PET-MAD-S 1.6 (machine-learned potential) run on Ni (space group Im-3m), at 2.5 GPa finished: volume per atom = 10.3 A^3/atom [experimental value: Ni (Fm-3m) at ambient pressure: volume 10.94 Å³/atom (293 K, diffraction)]
EAM (force field) run on TaW₄ (space group C2/m, No. 12) finished: volume per atom = 16.2 A^3/atom